Simulation summary

With r2SCAN+D3(BJ), we obtain for TiTe2 (P63mc) (+1.5% biaxial strain in the (0001) plane) a lattice constant a of 3.819 Å, a lattice constant c of 13.30 Å, a density of 5.993 g/cm³, a mean distance to the nearest neighbour of 2.770 Å, a shortest distance from Te to its first shell of neighbours of 2.767 Å and a longest distance from Te to its first shell of neighbours of 2.776 Å. Measurements on unstrained TiTe2 (hexagonal, P-3m1) find a density of 6.34 g/cm³. Calculations on rhombohedral Ga2TeSe (R-3m) (shear strain of +1.5% between the [11-20] and [1-100] directions) with PBEsol yield an electron-phonon coupling constant λ of 0.806 and an electrons' mean free path at 300 K of 5.395 nm. With GFN1-xTB (tight binding), we obtain for B2NP (P-4m2) an elastic constant C13 of 137.3 GPa, an elastic constant C33 of 456.4 GPa, an elastic constant C44 of 216.5 GPa, a Poisson's ratio (Hill average) of 0.186, a Vickers hardness (empirical estimate) of 28.93 GPa and a longitudinal speed of sound in a polycrystal of 12.55 km/s. With PBEsol, we obtain for tetragonal TiSi3C4 (P-4m2) a hole mass (harmonic mean over directions) of 0.655 m_e, a shear modulus (Hill average) of 94.49 GPa, a Young's modulus (Hill average) of 245.7 GPa, an elastic constant C11 of 430.3 GPa and an elastic constant C12 of 43.21 GPa. With HSE06, we obtain for trigonal PbRbSbCl6 (P312) a lattice constant a of 7.302 Å, a lattice constant c of 7.152 Å, a density of 3.154 g/cm³, a mean distance to the nearest neighbour of 2.774 Å and a mean distance from Cl to its 2 nearest neighbours of 2.789 Å. Calculations on hexagonal nickel(IV) oxide (P63mc) (under biaxial strain of +1.5% in the (0001) plane, other dimensions fixed) with r2SCAN+D3(BJ) yield a calculated band gap of 1.27 eV. With r2SCAN, we obtain for hexagonal lithium zinc phosphide (P63mc) a lattice constant a of 3.993 Å, a lattice constant c of 6.490 Å, a density of 3.829 g/cm³ and a mean distance to the nearest neighbour of 2.466 Å. With MS0, we obtain for rhombohedral Ga3InP3As (R3m) (-1.5% (0001) biaxial strain) a volume of 21.8 Å³/atom. Calculations on orthorhombic MgHf2N (Cmcm) (using the Hf2ZnN cell parameters) with mBEEF yield a calculated band gap of 0.00 eV. With PBEsol, we obtain for monoclinic BaAuNaTeSe (P2) a shear modulus (Hill average) of 8.57 GPa, a Young's modulus (Hill average) of 23.20 GPa, a highest zone-centre vibration of the computed cell of 225.3 cm⁻¹, an energy of mixing from NaAuBaSe2 and NaAuBaTe2 in the P2/c structure of 7.130 meV/atom, a Poisson's ratio (Hill average) of 0.354 and a longitudinal speed of sound in a polycrystal of 2.534 km/s. With r2SCAN, we obtain for MgZnO2 (P4/nmm) (-1.5% uniaxial strain along [100]) a calculated smallest direct gap of 3.716 eV. In experiments on MgZnO2 (alloy, P63mc), the band gap is 4.5 eV (film). With HSE12s, we obtain for tetragonal SnIn2ZnP4 (I-42m) a hole mass (harmonic mean over directions) of 0.201 m_e. With HSE12s, we obtain for tetragonal SiGe (P-4m2) (uniaxial strain ε = +1% along [100]) a calculated smallest direct gap of 0.982 eV. With PBEsol, we obtain for trigonal MoZrTaS6 (P3m1) a density of states within about 0.2 eV of the Fermi level of 0.393 states/eV per atom. With PET-OMat-S (machine-learned potential), we obtain for NbCu3 (P63/mmc) a volume of 13.6 Å³/atom. With rVV10, we obtain for monoclinic Zr3TeS3Se2 (Cm) a volume of 25.9 Å³/atom. Calculations on Ag2SbGaO4 (P-3m1) with PBEsol yield a shear modulus (Hill average) of 28.61 GPa, a Young's modulus (Hill average) of 79.15 GPa, an elastic constant C11 of 131.1 GPa, an elastic constant C12 of 66.58 GPa and an elastic constant C13 of 96.74 GPa. Calculations on Li (Im-3m) (+2.4% uniaxial strain along [001], other dimensions held) with PBEsol yield a resistivity times mean free path, ρλ (in the basal plane) of 9.556 10⁻¹⁶ Ω m², a resistivity times mean free path, ρλ (along c) of 9.578 10⁻¹⁶ Ω m², an energy relative to the unstrained cell of 0.417 meV/atom and a uniaxial stress, positive in tension of 0.286 GPa. With rSCAN, we obtain for MoV2N (P4/nmm) a density of states within about 0.2 eV of the Fermi level of 0.621 states/eV per atom. With r2SCAN, we obtain for monoclinic Ca4O3F2 (C2/m) a lattice constant a of 11.38 Å, a lattice constant b of 3.371 Å, a lattice constant c of 8.600 Å, a density of 2.977 g/cm³, a mean distance to the nearest neighbour of 2.315 Å and a β of the conventional cell of 123.7 °. With PBEsol, we obtain for hexagonal TiSiC2 (P63mc) (remark: without LO-TO splitting) a highest zone-center phonon frequency of 790 cm-1. With PBEsol, we obtain for NbNi3 (Pmmn) (remark: without LO-TO splitting) a highest zone-center phonon frequency of 271 cm-1. Calculations on tetragonal AlCu2CaS4 (I-42m) (using the CaAg2AlS4 cell parameters) with v2-sregTM (remark: doubtful: the average over energy may be far from the value at the Fermi level itself, and can even change the other way) yield a density of states within about 0.2 eV of the Fermi level of 0.380 states/eV per atom. With r2SCAN, we obtain for BaTa2O6 (C2/m) a calculated smallest direct gap of 4.631 eV. In experiments on BaTa2O6 (tetragonal, P4/mbm), the band gap is 3.8 eV. With PBEsol, we obtain for RbIrS2 (R-3m) (remark: without LO-TO splitting) a highest zone-center phonon frequency of 342 cm-1. Calculations on monoclinic Y4N2Br3Cl3 (Cm) with PBEsol yield a bulk modulus of 21 GPa. Calculations on monoclinic SrAsH (P21/m) with PET-OMat-S (machine-learned potential) yield a bulk modulus of 33 GPa. Calculations on rhombohedral GeSi4C5 (R3m) with LDA yield a mean electron effective mass of 0.29 m_e. Calculations on orthorhombic zinc orthogermanate (Cmc21) with LDA (remark: doubtful: it includes the strain energy of another functional's geometry) yield a formation energy of -1.78 eV/atom. Calculations on MnP-type vanadium(II) sulfide with MS-PBEl yield a volume of 13.5 Å³/atom. As measured, it has a volume of 14.11 Å³/atom (diffraction). With WC, we obtain for Sc2O (I41/amd) a density of states within about 0.2 eV of the Fermi level of 0.761 states/eV per atom. Calculations on AuZn2Al6 (P-62m) (on the lattice of NiZn2Al6) with HSE06 yield a calculated band gap of 0.00 eV.